First-principles data

Formula  Space group  Theory  Mn²⁺ photoluminescence (PL) energy [eV]
rhombohedral MgZr(BO<sub>3</sub>)<sub>2</sub>  R-3  a hybrid's calculation of manganese's light (HSE06 ΔSCF on r2SCAN+U's structure, scaled to measurement)  1.955